Calculated properties

When CuCl<sub>2</sub> (P2<sub>1</sub>/c, No. 14) is calculated with HSE06, the largest single-site spin moment (m<sub>max</sub>) is 0.655 μ_B. As measured, CuCl2 (C2/m) has an ordered moment of 0.5 μB (for Cu, at 2 K, by neutron diffraction, on a powder).
When Y3Co3Sn (Cmcm) is calculated with PBEsol (remark: doubtful: two programs disagree under PBEsol), the largest single-site spin moment (m<sub>max</sub>) is 0.619 μ_B.
We ran HSE06 on TlFeH6 (R-3) (remark: not the ground state) and found that its largest single-site spin moment (m<sub>max</sub>) is 2.503 μ_B.
When InMnGaCl6 (P312) (spins alternating (0001) planes) is calculated with r2SCAN, the largest single-site spin moment (m<sub>max</sub>) is 4.493 μ_B.
We ran HSE06 on Na<sub>2</sub>MnSnS<sub>4</sub> (I-4, No. 82) (on the lattice of Na2MnSnSe4) and found that its largest single-site spin moment (m<sub>max</sub>) is 4.446 μ_B and its optical transition energy (median) is 6.534 eV.
When MgFeC<sub>2</sub>O<sub>6</sub> (R-3, No. 148) is calculated with BLYP, the largest single-site spin moment (m<sub>max</sub>) is 3.610 μ_B.
When MoCo<sub>3</sub>B<sub>2</sub> (P6/mmm, No. 191) (on the lattice of NbCo3B2) is calculated with PBEsol+SOC, the largest single-site spin moment (m<sub>max</sub>) is 0.000 μ_B.
We ran rev-vdW-DF2 on Na<sub>2</sub>InNiF<sub>8</sub> (P2/m, No. 10) and found that its largest single-site spin moment (m<sub>max</sub>) is 0.792 μ_B.
When Ba<sub>2</sub>UNiO<sub>6</sub> (Fm-3m, No. 225) is calculated with PBEsol, the largest single-site spin moment (m<sub>max</sub>) is 1.460 μ_B.
We ran PBEsol on Cr<sub>3</sub>Zn<sub>3</sub>O<sub>8</sub> (R-3m, No. 166) (spins up-up-down) and found that its largest single-site spin moment (m<sub>max</sub>) is 2.481 μ_B, its E − E(FM start) is 22.34 meV per Cr atom, its density of states within about 0.4 eV of the Fermi energy is 0.544 states/eV per atom and its spin polarisation in the vicinity of the Fermi level is 27.02 %.
We ran LDA on CoPd5 (Cmmm) (spins 120° spiral) and found that its largest single-site spin moment (m<sub>max</sub>) is 2.136 μ_B.
When Ba<sub>2</sub>CuSi<sub>2</sub>O<sub>7</sub> (P-42<sub>1</sub>m, No. 113) is calculated with r2SCAN+rVV10, the largest single-site spin moment (m<sub>max</sub>) is 0.700 μ_B.
When Cs<sub>2</sub>Ag<sub>3</sub>FeO<sub>4</sub> (Ibam, No. 72) is calculated with r2SCAN, the largest single-site spin moment (m<sub>max</sub>) is 3.910 μ_B.
We ran MVS on C10H24Cu2N4O8 (P-1) (at 4 GPa) (remark: not the ground state) and found that its largest single-site spin moment (m<sub>max</sub>) is 0.002 μ_B.
When HfVO<sub>4</sub> (C2/m, No. 12) is calculated with HSE06, the largest single-site spin moment (m<sub>max</sub>) is 1.010 μ_B.
When Mo2V2STe7 (P3m1) (+0.5% uniaxial strain along [0001]) is calculated with HSE06+D3(BJ), the largest single-site spin moment (m<sub>max</sub>) is 1.411 μ_B.
We ran HSE06 on Li<sub>3</sub>CuF<sub>6</sub> (R3, No. 146) and found that its largest single-site spin moment (m<sub>max</sub>) is 1.218 μ_B.
We ran LDA on Sr<sub>2</sub>CuP<sub>2</sub>O<sub>8</sub> (C2/m, No. 12) and found that its largest single-site spin moment (m<sub>max</sub>) is 0.191 μ_B.
When TiMn2 (Fd-3m) (spins up-up-down-down) is calculated with PBEsol, the largest single-site spin moment (m<sub>max</sub>) is 0.000 μ_B and the ΔE vs. the calculation with initially parallel spins is 5.602 meV per Mn atom.
We ran r2SCAN on CuMnGaS<sub>3</sub> (P1, No. 1) (spins parallel) and found that its largest single-site spin moment (m<sub>max</sub>) is 4.245 μ_B.
When CuV<sub>2</sub>O<sub>6</sub> (P-1, No. 2) (+2% uniaxial strain along [001]) is calculated with PBEsol, the largest single-site spin moment (m<sub>max</sub>) is 0.565 μ_B, the elastic strain energy is 0.883 meV per atom and the applied uniaxial stress (σ > 0 for tension) is 1.095 GPa. Measurements on CuV2O6 (P-1) find an ordered moment of 0.72 μB (for Cu, assuming one of two possible magnetic structures, extrapolated to 0 K, by neutron diffraction, on a powder).
We ran mTASK on rhombohedral BiFeO<sub>3</sub> (-2% biaxial strain in the (11-20) plane) and found that its largest single-site spin moment (m<sub>max</sub>) is 4.188 μ_B. Experiment gives unstrained BiFeO3 (R3c) an ordered moment of 3.8 μB (for Fe, approximate).
We ran LDA on Sc<sub>3</sub>CoIn<sub>2</sub> (P4/mmm, No. 123) (at 15 GPa) (remark: doubtful: the cells may be in different spin or electronic states, so their differences needn't come from the stated change) and found that its largest single-site spin moment (m<sub>max</sub>) is 0.251 μ_B.
When CrSiO₃ (Pmma) (uud state) is calculated with PBEsol+SOC, the largest single-site spin moment (m<sub>max</sub>) is 3.537 μ_B, the largest orbital moment magnitude on any atom is 0.014 μ_B and the E − E(FM start) is -83.62 meV per Cr atom.
We ran HSE06 on Mn<sub>4</sub>P<sub>2</sub>O<sub>9</sub> (Pnma, No. 62) and found that its largest single-site spin moment (m<sub>max</sub>) is 4.590 μ_B.
We ran r2SCAN0 on Li2YbErF8 (I-4) (remark: 4f moments left out) and found that its largest single-site spin moment (m<sub>max</sub>) is 2.941 μ_B.
We ran r2SCAN on Pu<sub>2</sub>SOF<sub>2</sub> (P-4m2, No. 115) and found that its largest single-site spin moment (m<sub>max</sub>) is 5.037 μ_B.
When Co<sub>2</sub>PtNi (Amm2, No. 38) (-1.5% biaxial strain in the (100) plane) is calculated with PBEsol, the largest single-site spin moment (m<sub>max</sub>) is 1.855 μ_B.
We ran HSE06+D3(BJ) on C<sub>12</sub>H<sub>16</sub>Cl<sub>2</sub>CuN<sub>4</sub>O<sub>2</sub> (P-1, No. 2) and found that its largest single-site spin moment (m<sub>max</sub>) is 0.684 μ_B.
When Ba<sub>2</sub>MnPtN (P4/mmm, No. 123) (at 4 GPa) is calculated with PBEsol (remark: doubtful: differences from other cells or methods may come from unequal k-meshes, smearings or other settings), the largest single-site spin moment (m<sub>max</sub>) is 2.753 μ_B.
When C<sub>8</sub>H<sub>5</sub>NiS<sub>5</sub> (P2<sub>1</sub>, No. 4) (at 1.5 GPa) is calculated with rVV10, the largest single-site spin moment (m<sub>max</sub>) is 0.381 μ_B.
We ran HSE12 on rutile VO<sub>2</sub> (-0.75% uniaxial strain along [110]) and found that its largest single-site spin moment (m<sub>max</sub>) is 0.887 μ_B.